First-principles data

According to MS2, the HfSeTe(110) surface [F-43m] (11.0-Å-thick slab) (remark: doubtful: the gap is so narrow that the bands may be crossed or inverted) has a calculated smallest direct gap of 0.099 eV.

According to HSE, beta-silver cadmium iodide [I-42m] has a calculated smallest direct gap of 2.966 eV.

Experimentally, bulk Zr0.5Ti0.5O2 (alloy, Pbcn) has a band gap of 3.65 eV (diffuse reflectance at room temperature). At the LDA level, the ordered Zr₀.₅Ti₀.₅O₂(100) surface [P-42₁m] (4.7-Å-thick slab) shows a calculated smallest direct gap of 3.636 eV.

According to WC, Cd₂Zn₃S₃Se₂ [Imm2] has a calculated smallest direct gap of 1.145 eV.

At the rev-vdW-DF2 level, a freestanding sheet of ScTaS₄ (scandium tantalum sulfide) [P2/m] (2 ML) (remark: doubtful: the gap is so narrow that the bands may be crossed or inverted) shows a calculated smallest direct gap of 0.065 eV.

At the HSE level, the Na₂CdSiSe₄(100) surface [I-4] (10.0-Å-thick slab) shows a calculated smallest direct gap of 2.952 eV.

According to HSE06+D3, a freestanding sheet of WMoS₃Se [Pmn2₁] (1-layer) has a calculated smallest direct gap of 2.293 eV.

According to HLE16, the (100) surface of HfSi2C3 [Imm2] (8.0 Å film) has a calculated smallest direct gap of 1.048 eV.